First-principles data

According to MEAM (force field), 14H-SiC (P3m1) (-2.4% biaxial strain in the (0001) plane) has a volume of 10.0 Å3/atom. Measurements on unstrained SiC (P3m1) find a volume of 10.35 Å³/atom (diffraction). According to MACE-MPA-0 (machine-learned potential), Ba2TiPbO6 (P4mm) has a volume of 15.0 Å3/atom.